r²SCAN predicts that tetragonal SrCu2Sb2(100) [P4/nmm] (t_film = 6.8 Å) has a density of states within about 0.2 eV of the Fermi level of 0.439 states/eV per atom. PBE gives neutral V_Na in orthorhombic NaAlSi [Cmme] (biaxial ε_∥ = -1% on (110), 24 atoms/cell) a mean outward shift of the defect site's first shell of neighbours of -0.052 Å and a largest shift of a host atom of 0.131 Å. SCAN predicts that neutral Hf_Nb in monoclinic Hf2TaNbC4 [P2/m] (32-atom cell, μ_i = μ_i(pure element)) (remark: doubtful: it includes the strain energy of another functional's geometry) has a defect formation energy of -1.0 eV. MACE-MPA-0+D3(BJ) (machine-learned potential) gives Ta_W in trigonal WMoSe3Te [P3m1] (1 of 4 replaced) a substitution energy of -0.7 eV. PBE predicts that FeCo2 [P-3m1] has a net moment of 2.0 μB per atom. r²SCAN predicts that monoclinic In3Al2GaN6(010) [Cm] (t_film = 5.0 Å) has an electron affinity of 4.3 eV. r2SCAN+SOC gives neutral V_Fe in CuAl2-type Zr2Fe (in the zirconium-rich limit, using a cell of 24 atoms) (remark: doubtful: it includes the strain energy of another functional's geometry) a defect formation energy of 1.3 eV. LDA gives a freestanding sheet of rhombohedral PbZnSeTe [R3m] (thickness of 4 layers) (remark: doubtful) an ionization potential of 5.2 eV. PBE gives neutral V_Mg in karrooite (magnesium dititanate) (calculated in a cell of 48 atoms) a net spin moment of the cell of 1.96 μB and a largest spin moment on one atom of 0.206 μB. PBE predicts that monoclinic cadmium metastannate [C2/m] has a calculated widest gap near the Fermi level of 0.864 eV and a calculated gap between filled and empty levels of 0.864 eV. When CdSnO3 (Pnma) is measured, the band gap is 3.0 eV (powder). PET-OMAD-S (machine-learned potential) gives trigonal MoSi3C4(11-20) [P3m1] (t_film = 7.8 Å) a surface energy of 2.4 J/m². PBE predicts that cubic ReSTe(001) [F-43m] (t_film = 10.2 Å) has a work function of 4.6 eV. PBEsol predicts that perovskite KZnF3 [Pm-3m] (remark: doubtful) has a hole mass (harmonic mean over directions) of 1.093 m_e. PBE gives monoclinic CdGaAlTe4 [C2] a hole mass (harmonic mean over directions) of 0.262 m_e. PBEsol gives triclinic HfZr2TiO8 [P-1] an energy of mixing from HfTi3O8 and HfZr3O8 in the C2/m structure of 13.07 meV/atom. PBE predicts that orthorhombic germanium(IV) sulfide [Fdd2] has an energy of formation of -0.3 eV per atom. In the lab, GeS2 (phase not stated) shows a formation enthalpy of -125.4 kJ/mol (298 K). revPBE predicts that LaIn3 [Pm-3m] has a density of states within about 0.4 eV of the Fermi level of 0.508 states/eV per atom. PBEsol predicts that trigonal Na2AgCu3Cl6 [P31m] has an energy of formation of -0.8 eV per atom. r²SCAN predicts that beta-antimony(III,V) oxide(001) (t_film = 9.1 Å) has a surface energy of 1.8 J/m². LDA gives AlCdZr2Ni4In2 [Amm2] (remark: doubtful: the cell and its end members may not have kept one structure) an energy of mixing from CdZrNi2In and AlZrNi2In in the Cmmm structure of 1.322 meV/atom. PBE gives cubic cobalt ditelluride(110) [Pa-3] (t_film = 4.4 Å) a surface energy of 0.6 J/m². r2SCAN+D3(BJ) gives monoclinic SnSSe [P2_1/m] a mean spacing of the layers of 6.117 Å. LDA gives Ni2GeSi [Pmc21] a volume of 12 Å³ per atom. r²SCAN predicts that 1H-CaAlSi(11-20) [P-6m2] (t_film = 10.5 Å) has a density of states within about 0.2 eV of the Fermi level of 0.418 states/eV per atom.